DFT results

EAM (force field) gives Pt7Cu3 [C2] (remark: without LO-TO splitting) a top optical phonon of 214 cm⁻¹. MACE-MPA-0 (machine-learned potential) predicts that L12 Ru3Nb (remark: without LO-TO splitting) has a top optical phonon of 158 cm⁻¹. PET-OMAD-S (machine-learned potential) predicts that zinc-blende SiGe [F-43m] (+2.4% biaxial strain in the (110) plane, other dimensions held) (remark: without LO-TO splitting) has a top optical phonon of 386 cm⁻¹. In experiments on Si0.5Ge0.5 (diamond-type random alloy, Fd-3m), the highest zone-centre phonon is 490 cm⁻¹ (film, 300 K, Raman scattering). DFT (PBE) gives δ-WN (+3.6% strain along the [1-100] axis, no transverse cell relaxation) (remark: without LO-TO splitting) a top optical phonon of 435 cm⁻¹. SevenNet-0+D3(BJ) (machine-learned potential) gives InTe [C2/m] (remark: doubtful: it relaxed to a cell whose proportions differ from the given one's by over 8%; without LO-TO splitting) a top optical phonon of 173 cm⁻¹. DFT (PBEsol) gives ZrO2 [Pca21] (remark: without LO-TO splitting) a top optical phonon of 712 cm⁻¹. Measurements on ZrO2 (monoclinic, P21/c) find a highest zone-centre phonon of 753 cm⁻¹ (powder, Raman spectroscopy). PET-OMat-S (machine-learned potential) predicts that orthorhombic GaIn2NAs2 [Imm2, no. 44] (remark: without LO-TO splitting) has a top optical phonon of 471 cm⁻¹. SevenNet-l3i5 (machine-learned potential) predicts that hexagonal VZnNa2O4 [P-6m2, no. 187] (remark: without LO-TO splitting) has a top optical phonon of 738 cm⁻¹. DFT (PBEsol) predicts that baddeleyite-type TiO2 [P2_1/c, no. 14] (remark: without LO-TO splitting) has a top optical phonon of 779 cm⁻¹. In the lab, TiO2 (rutile, P42/mnm) shows a highest zone-centre phonon of 24.78 THz (B2g mode, Raman scattering). GFN1-xTB (tight binding) gives tetragonal ordered Sn0.0625Ge0.0625Si0.875 [P-42m, no. 111] (remark: without LO-TO splitting) a top optical phonon of 462 cm⁻¹. DFT (PBEsol) predicts that tetragonal Cu2AlTi [P4mm, no. 99] (remark: without LO-TO splitting) has a top optical phonon of 310 cm⁻¹. DFT (PBE) predicts that trigonal ordered PbSe0.5Te0.5 [P3m1, no. 156] (remark: without LO-TO splitting) has a top optical phonon of 114 cm⁻¹.